Task: estimate the PBE+D3(BJ) result for a sheet of Sn5ZnO6 in Pmm2 (1 layer) (remark: doubtful).
Answer: electron affinity (EA) 2.5 eV

Q: What does PBE+D4 give for B2 KCl(110) surface in Pm-3m (13.6 Å thick layer)?
A: The electron affinity (EA) is 1.2 eV.
Experimentally, KCl (Fm-3m) has an electron affinity of 0.6 eV (published photoelectric threshold minus luminescence-excitation gap).

Q: What does PBEsol give for Al2B2As3Sb(010) surface in Cm (7.4 Å thick layer)?
A: The electron affinity (EA) is 4.5 eV.

Task: estimate the PBE+D3 result for an atomically thin sheet of SiS2 in P2_1/c (number of layers: 1).
Answer: electron affinity (EA) 3.1 eV

Task: estimate the r2SCAN result for a sheet of 3R-MoS2 in R3m (1 layer).
Answer: electron affinity (EA) 4.3 eV
As measured, MoS2 (P63/mmc) has an electron affinity of 4 eV.

Task: estimate the LAK result for zinc blende InSb(110) surface (6.9 Å thick layer).
Answer: electron affinity (EA) 4.3 eV
In experiments on it, the electron affinity is 4.59 eV (single crystal, (110) face, photoelectric threshold minus gap).

Task: estimate the PBE result for Cd4SeTe3(11-20) surface in R3m (11.5 Å thick layer).
Answer: electron affinity (EA) 4.2 eV

Q: What does PBE give for a sheet of SnSb2Te4?
A: The electron affinity (EA) is 4.3 eV.